Task: estimate the WC result for trigonal CuZn5O6 (P3m1) (+2.25% shear strain between [11-20] and [0001]) (remark: doubtful).
Answer: density of states within about 0.4 eV of the Fermi level 0.250 states/eV per atom

Q: What does DFT (r2SCAN) give for HgV2P4O14 (P-1) (-3% biaxial strain in the (010) plane)?
A: The net moment is 0.19 μB per atom.

Task: estimate the SevenNet-0 (machine-learned potential) result for monoclinic PtPdNi2Si4 (Pm).
Answer: volume 13.7 Å³ per atom

Task: estimate the PBE0 result for cubic AgAl5S8 (F-43m).
Answer: computed smallest direct gap 3.068 eV

Task: estimate the PBE+D3(BJ) result for monoclinic CuCl2 (P21/c).
Answer: volume 19.2 Å³ per atom
When CuCl2 (C2/m) is measured, the volume is 21.92 Å³/atom (diffraction).

Task: estimate the DFT-PBEsol result for NaCl-type LuN (+1.6% biaxial strain in the (001) plane).
Answer: volume 13.3 Å³ per atom
When unstrained LuN (Fm-3m) is measured, the volume is 13.53 Å³/atom (diffraction).

Q: What does r2SCAN+D3(BJ) give for rhombohedral Ga2TeSe (R3m) (-3.6% biaxial strain in the (0001) plane)?
A: The lattice constant a is 3.780 Å, the lattice constant c is 25.25 Å, the density is 5.516 g/cm³, the mean distance to the nearest neighbour is 2.473 Å, the shortest distance from Se to its first shell of neighbours is 2.467 Å and the longest distance from Se to its first shell of neighbours is 2.467 Å.

Q: What does DFT-PBE give for orthorhombic ZrPdSi4 (Amm2)?
A: The computed band gap is 0.00 eV.